At the SevenNet-0 (machine-learned potential) level, ordered PbZr₀.₅Ti₀.₅O₃ (Amm2, #38) shows an energy of formation of -2.40 eV/atom.
At the PBE level, Bi₂O₂Se (I4/mmm, #139) (+0.75% [001] uniaxial strain) (remark: without LO-TO splitting) shows a top optical phonon of 417 cm-1.
According to PBE0@PBE, Ge₃SO₆ (Cmcm, #63) (at 1 GPa) has a calculated band gap of 4.69 eV.
According to r2SCAN, PdFe2Pt4Ni5 (Pmm2) has a net moment of 1.00 μB/atom.
At the PBEsol level, TaPb2CGe2 (P3m1) shows a density of states within about 0.2 eV of the Fermi level of 0.450 states/eV per atom.
As measured, unstrained In2Ge2O7 (C2/m) has a volume of 12.73 Å³/atom (300 K, diffraction). At the PET-OMat-S (machine-learned potential) level, thortveitite-type In₂Ge₂O₇ (+0.5% [001] uniaxial strain) shows a volume of 13.5 Å³/atom.
At the PBEsol level, TiSiC₂ (P3m1, #156) (remark: doubtful: it includes the strain energy of another functional's geometry) shows an energy of formation of -0.10 eV/atom.
According to PET-MAD-S 1.6 (machine-learned potential), Pb₃HgVP₄ (P-43m, #215) has a volume of 27.3 Å³/atom.
At the PBEsol level, a free-standing 2D crystal of Ge₃S₂Se₄ (keeping the Sn₃S₂Se₄ lattice) (remark: doubtful) shows an ionization energy of 6.50 eV.
According to PBE, Ga₂AlN₃ (P3m1, #156) (at 6 GPa) has a change in volume of -3.091 %.
According to PBEsol, K2ZrMoO6 (P4/mmm) (at 6 GPa) has a density of states within about 0.2 eV of the Fermi level of 0.115 states/eV per atom.
According to SCAN, vacancy-ordered double perovskite Cs₂PtCl₆ (Fm-3m, #225) (-0.5% [111] uniaxial strain) has a mean electron mass of 0.86 m_e.
According to LDA, Fe3Pt2Ni5 (C2/m) (+4.5% biaxial strain in the (001) plane) has a net moment of 1.22 μB/atom.
In experiments on Ti (Im-3m), the volume is 17.68 Å³/atom (298 K, diffraction). According to PBE, Ti (Im-3m, #229) has a volume of 17.3 Å³/atom.
In the lab, Ru (P63/mmc) shows a Debye temperature of 580 K (A3). According to PBEsol, hcp Ru (P63/mmc) has an elastic Debye temperature of 581.2 K.
According to r2SCAN, zinc-blende Sn₀.₅Ge₀.₅ has a volume of 28.8 Å³/atom.